Crystal & Symmetry & System & Method & Remark & Result & measured \\
\hline
beta-Si$_3$N$_4$ & P6$_3$/m & (0001) slab, 7.3 Å film & PBE+D3 & - & electron affinity χ 3.97 eV & Si3N4 (amorphous): electron affinity = 2 eV \\
InSb$_3$Se$_4$TeS & - & ultrathin sheet & GGA-PBE & - & theoretical bandgap energy 0.51 eV & - \\
HfSiO$_4$ & I$\bar{4}$m2 & (1 0 0) slab, 5.6 Å film & HSE06@PBE & - & valence band maximum below the vacuum level 7.23 eV & - \\
CsKNaAlH$_6$ & F$\bar{4}$3m & - & GW (G₀W₀@PBEsol) & - & theoretical bandgap energy 4.36 eV & - \\
In2Ga3Al3N8 & Pm & Ge substituting for Al (site 2 of 3), 1 in 6 & GGA-PBEsol & - & substitution energy E$_{sub}$ 3.51 eV & - \\
Ga$_2$SeS & Cm & - & PET-OMat-S+D3(BJ) (machine-learned potential) & - & volume per atom 23.0 Å^3/atom & - \\
Cu3Au-type VPt$_3$ & - & (1 1 1) slab, 6.7 Å film & revPBE & doubtful: it includes the strain energy of another functional's geometry & γ$_{surf}$ 1.50 J/m² & - \\
C11b Hf$_2$Cu & - & - & GGA-PBE & - & density of states within about 0.2 eV of the Fermi energy 0.478 states/eV per atom; mean Fermi speed 4.263 10⁵ m/s & - \\
Ba$_2$OI$_2$ & Ibam & - & MACE-MPA-0 (machine-learned potential) & - & ΔH$_f$ -2.34 eV atom⁻¹ & - \\
TiNbN$_2$ & I4$_1$/amd & (0 0 1) slab, 6.4 Å film & r²SCAN & - & average distance from each atom to its closest neighbor 2.083 angstrom; geometric slab thickness excluding atomic radii 4.590 angstrom; smallest interatomic separation 1.958 angstrom & - \\
GaAlN$_2$ & Pmn2$_1$ & (1 0 0) slab, 4.7 Å film & GGA-PBEsol & - & γ$_{surf}$ 2.24 J/m² & - \\
3R-WS$_2$ & R3m & ultrathin sheet, 5 layers & PBE+D3(BJ) & - & cleaving energy 0.58 J/m² & - \\
Rb$_{3}$KSe$_{2}$Br$_{6}$Cl$_{6}$ & R3m, no. 160 & - & PBE+D3(BJ) & doubtful & average electron effective mass 0.46 m0 & - \\
rhombohedral BiI3 & R-3 & sheet, 2 layers & PBE+D3 & - & valence band maximum below the vacuum level 6.38 eV & BiI3 (R-3): ionisation energy = 6 eV (film, ultraviolet photoelectron spectroscopy) \\
ZrRuP & Pnma & (010) surface, 7.7 Å film & vdW-DF-C09 & - & density of states within about 0.2 eV of the Fermi energy 0.701 states/eV per atom & - \\
ScAlN$_2$ & C2/m & (0 1 0) slab, 4.5 Å film & GGA-PBEsol & - & electron affinity χ 3.48 eV & - \\
BaCP$_2$ & R$\bar{3}$m & (10$\bar{1}$0) slab, 6.0 Å film & HSE06@PBE & - & valence band maximum below the vacuum level 3.75 eV & - \\
MgZn$_3$O$_4$ & P3m1 & - & GGA-PBEsol & - & lattice parameter along the a axis 3.251 angstrom; unit-cell edge length c 10.37 angstrom; calculated density 4.978 g cm⁻³; average distance from each atom to its closest neighbor 1.973 angstrom; smallest interatomic separation 1.962 angstrom & - \\
Al$_2$Cu & P$\bar{3}$m1 & (10$\bar{1}$0) slab, 9.8 Å film & GGA-PBEsol & - & γ$_{surf}$ 1.23 J/m² & - \\
In$_2$SeS & Pmn2$_1$ & (1 0 0) slab, 4.1 Å film & LDA & - & electron affinity χ 4.70 eV & - \\
NaLi$_3$C$_2$O$_6$ & C2/m & - & GGA-PBE & - & calculated density 1.966 g cm⁻³; average distance from each atom to its closest neighbor 1.557 angstrom; lattice parameter along the a axis 9.675 angstrom; cell length b 4.892 angstrom; unit-cell edge length c 5.849 angstrom; angle between the a and c axes of the conventional cell 91.30 deg & - \\
SnGe$_2$SeTe$_2$ & P3m1 & - & LDA+SOC & - & theoretical minimum direct band gap 0.489 eV & - \\
Mg$_3$Zn$_2$CdS$_3$Se$_3$ & P31m & - & GGA-PBEsol & - & average electron effective mass 0.15 m0 & - \\
WMo$_5$ & P2/m & - & r²SCAN & - & volume per atom 15.7 Å^3/atom & - \\
delta-Ni$_2$Al$_3$ & P$\bar{3}$m1 & - & GGA-PBEsol & - & density of states within about 0.4 eV of the Fermi energy 0.283 states/eV per atom & - \\
stishovite (SiO$_2$) & P4$_2$/mnm & (1 0 0) slab, 10.5 Å film & HSEsol & - & valence band maximum below the vacuum level 10.04 eV & SiO2 (amorphous): ionisation energy = 9.4 eV \\
In$_3$GaSe$_3$S & P3m1 & Cd substitutional on Ga, under -1.6% of biaxial strain in the (0001) plane (on the ordered crystal's own axes), 1 in 4 & PET-OMat-S+D3(BJ) (machine-learned potential) & - & substitution energy E$_{sub}$ 0.67 eV & - \\
Hf3CN2 & C2/m & (100) surface, 14.6 Å film & GGA-PBE & - & γ$_{surf}$ 3.38 J/m² & - \\
B1 NbC & - & - & GGA-PBEsol & - & density of states within about 0.2 eV of the Fermi energy 0.370 states/eV per atom; mean Fermi speed 8.014 10⁵ m/s & - \\
HfTiMo2Si4 & C2/m & - & AM05 & - & density of states within about 0.4 eV of the Fermi energy 0.394 states/eV per atom & - \\
SnGeTe$_2$ & Cm & (0 1 0) slab, 4.3 Å film & HSE & - & theoretical bandgap energy 0.90 eV & - \\
HfZr$_3$N$_4$ & Pm$\bar{3}$m & - & PET-OMat-S (machine-learned potential) & - & volume per atom 12.0 Å^3/atom & - \\